PET-OMAD-S (machine-learned potential) gives AlIn2NSb2 (I-4m2) a volume of 25.2 Å³ per atom.
DFT (LDA) gives ordered Zr0.5Ti0.5N (P-3m1) a volume of 10.3 Å³ per atom.
r2SCAN+rVV10 gives MnS2 (Pa-3) a volume of 13.9 Å³ per atom.
DFT-PBEsol predicts that NiSi4Ti (P4/mmm) (-0.8% (100) biaxial strain) has a volume of 14.3 Å³ per atom.
OFR2 gives face-centered cubic Al a volume of 15.9 Å³ per atom. Experiment gives it a volume of 16.60 Å³/atom (diffraction).
DFT-HSE06 predicts that Ni3Si2Zr (P6/mmm) (remark: doubtful) has a volume of 12.9 Å³ per atom.
PET-OMAD-S (machine-learned potential) predicts that H2Mg (Pnma) has a volume of 8.1 Å³ per atom. In the lab, H2Mg (P42/mnm) shows a volume of 10.27 Å³/atom (diffraction).
DFT (LDA) gives ZnTlAlSeTe3 (P1) a volume of 28.8 Å³ per atom.